Calculations on ordered W$_{0.375}$Mo$_{0.625}$N [P3m1, #156] (under biaxial strain of +2% in the (0001) plane) with PBE yield a cell parameter a of 5.861 Å, a c-axis length of 5.624 Å, a density of 11.35 g/cm3, a mean nearest-neighbour distance of 2.169 Å, a minimum distance from N to its nearest neighbors of 2.157 Å and a largest N–ligand distance in the first coordination shell of 2.266 Å.
With PBE, we obtain for ordered CdS$_{0.75}$Se$_{0.25}$ [P3m1, #156] a cell parameter a of 4.245 Å, a c-axis length of 13.84 Å, a density of 4.803 g/cm3, a mean nearest-neighbour distance of 2.584 Å, a minimum distance from Se to its nearest neighbors of 2.646 Å and a largest Se–ligand distance in the first coordination shell of 2.687 Å.
With PBE, we obtain for LaY3Ni4Si4 [P4mm] a cell parameter a of 4.081 Å and a c-axis length of 13.25 Å.
With PBE, we obtain for PbHfS$_3$ [Pnma, #62] (-1% uniaxial deformation along [010]) a cell parameter a of 9.343 Å, a b-axis length of 3.750 Å, a c-axis length of 14.21 Å, a density of 6.429 g/cm3, a mean nearest-neighbour distance of 2.580 Å and a minimum distance from S to its nearest neighbors of 2.516 Å. In experiments on PbHfS3 (Pnma), a = 8.988, b = 3.739, c = 13.924 Å (diffraction, on the paper's own axes). In experiments on unstrained PbHfS3 (orthorhombic, Pnma), the density is 6.84 g/cm³ (X-ray density).
Calculations on graphite (carbon) [P6$_3$/mmc, #194] with rev-vdW-DF2 yield a cell parameter a of 2.468 Å, a c-axis length of 6.624 Å, a density of 2.283 g/cm3, a mean nearest-neighbour distance of 1.425 Å, a minimum distance from C to its nearest neighbors of 1.425 Å and a largest C–ligand distance in the first coordination shell of 1.425 Å. Experiment gives it a = 2.461, c = 6.708 Å (graphite) and a density of 2.25 g/cm³ (graphite, fibre).
With LDA, we obtain for TiNbAlC [P-3m1] (+1.2% uniaxial strain along [1-100]) a cell parameter a of 3.072 Å, a c-axis length of 13.61 Å, a density of 5.408 g/cm3, a mean nearest-neighbour distance of 2.297 Å, a minimum distance from Nb to its nearest neighbors of 2.149 Å and a largest Nb–ligand distance in the first coordination shell of 2.159 Å.
With PBE+U, we obtain for HoInV$_2$O$_8$ [P4/nnc, #126] a cell parameter a of 5.388 Å and a c-axis length of 9.604 Å.
With LDA, we obtain for ordered FeHf$_{0.5}$Ti$_{0.5}$O$_3$ [R3, #146] (under 4.5 GPa) a cell parameter a of 4.802 Å, a c-axis length of 14.03 Å, a density of 7.714 g/cm3, a mean nearest-neighbour distance of 1.920 Å, a minimum distance from Hf to its nearest neighbors of 2.000 Å and a largest Hf–ligand distance in the first coordination shell of 2.111 Å.
With PBE, we obtain for W$_6$Co$_{16}$Ge$_6$Si [Fm-3m, #225] a cell parameter a of 11.22 Å.
With r2SCAN, we obtain for SrAl$_2$ZrO$_6$ [P4/mmm, #123] (under 8 GPa) a cell parameter a of 3.643 Å, a c-axis length of 7.289 Å, a density of 5.644 g/cm3, a mean nearest-neighbour distance of 1.959 Å, a minimum distance from Al to its nearest neighbors of 1.805 Å and a largest Al–ligand distance in the first coordination shell of 1.840 Å.
With PBE, we obtain for Pt$_3$Zn$_3$SnSb [Pmm2, #25] a cell parameter a of 4.879 Å, a b-axis length of 6.144 Å, a c-axis length of 4.655 Å, a density of 12.16 g/cm3, a mean nearest-neighbour distance of 2.682 Å and a minimum distance from Sb to its nearest neighbors of 2.718 Å.
Calculations on iridium (Ir) (under biaxial strain of +1.5% in the (111) plane) with PBE yield a cell parameter a of 3.899 Å, a density of 21.54 g/cm3, a mean nearest-neighbour distance of 2.736 Å, a minimum distance from Ir to its nearest neighbors of 2.736 Å, a largest Ir–ligand distance in the first coordination shell of 2.778 Å and an ε$_{zz}$ (z normal to the (111) plane) of -0.781 %. In the lab, unstrained Ir (Fm-3m) shows a density of 22.4 g/cm³ (from specific gravity). In the lab, unstrained Ir (fcc, Fm-3m) shows a = 3.839 Å (293 K).
Calculations on ZrPtSi$_2$ [Pmc2$_1$, #26] with PBEsol yield a cell parameter a of 3.045 Å, a b-axis length of 6.918 Å, a c-axis length of 6.133 Å, a density of 8.803 g/cm3 and a mean nearest-neighbour distance of 2.547 Å.
With r2SCAN, we obtain for Ru$_9$Rh [P-6m2, #187] a cell parameter a of 2.707 Å, a c-axis length of 21.39 Å, a density of 12.39 g/cm3, a mean nearest-neighbour distance of 2.637 Å, a minimum distance from Ru to its nearest neighbors of 2.618 Å and a largest Ru–ligand distance in the first coordination shell of 2.707 Å.
Calculations on zirconium(IV) molybdate (ZrMo$_2$O$_8$) [P-3m1, #164] (under biaxial strain of +1.5% in the (0001) plane) with PBE+D3(BJ) yield a cell parameter a of 6.013 Å, a density of 3.955 g/cm3, a mean nearest-neighbour distance of 1.794 Å, a minimum distance from Zr to its nearest neighbors of 2.093 Å, a largest Zr–ligand distance in the first coordination shell of 2.093 Å and an ε$_{zz}$ (z normal to the (0001) plane) of -5.444 %. Experimentally, unstrained ZrMo2O8 (monoclinic, C2/c) has a density of 4.771 g/cm³ (powder, X-ray density, X-ray diffraction).
Calculations on ordered Cd$_{0.2}$Zn$_{0.8}$S$_{0.2}$Se$_{0.8}$ [R3m, #160] (+0.75% uniaxial deformation along [0001]) with PBE yield a cell parameter a of 4.063 Å, a c-axis length of 50.65 Å, a density of 4.967 g/cm3, a mean nearest-neighbour distance of 2.471 Å, a minimum distance from S to its nearest neighbors of 2.364 Å and a largest S–ligand distance in the first coordination shell of 2.448 Å.